{"compound": "orthorhombic CoWP", "space_group": "Pnma", "method": "PBE", "average volume per atom [Å³ per atom]": 12.2}
{"compound": "fluorite-type CoSi2", "space_group": "Fm-3m", "system": "+3% uniaxial strain along [111]", "method": "PET-OMat-S (machine-learned potential)", "average volume per atom [Å³ per atom]": 13.0, "experiment": "unstrained CoSi2 (Fm-3m): volume 12.87 Å³/atom (diffraction)"}
{"compound": "cubic MnSn3Te4", "space_group": "Pm-3m", "method": "PBE", "average volume per atom [Å³ per atom]": 30.9}
{"compound": "hexagonal Ti12BCSi4", "space_group": "P-62m", "system": "(0001) plane strained biaxially by +0.8%", "method": "SevenNet-l3i5 (machine-learned potential)", "average volume per atom [Å³ per atom]": 14.6}
{"compound": "orthorhombic Cs2NiP2", "space_group": "Cmcm", "method": "PBE", "average volume per atom [Å³ per atom]": 30.6}
{"compound": "tetragonal YPbPS", "space_group": "P4/mmm", "system": "(001) plane strained biaxially by -1.5%", "method": "PBE", "average volume per atom [Å³ per atom]": 24.0}
{"compound": "orthorhombic aluminum thiophosphate", "space_group": "I222", "system": "(001) plane strained biaxially by +1.6%", "method": "MACE-MPA-0+D3(BJ) (machine-learned potential)", "remark": "doubtful: it relaxed to a cell whose proportions differ from the given one's by over 8%", "average volume per atom [Å³ per atom]": 24.5, "experiment": "unstrained AlPS4 (P222): volume 23.99 Å³/atom (diffraction)"}
{"compound": "CsPbClBr2", "space_group": "P4/mmm", "method": "PBE+D3", "average volume per atom [Å³ per atom]": 40.3}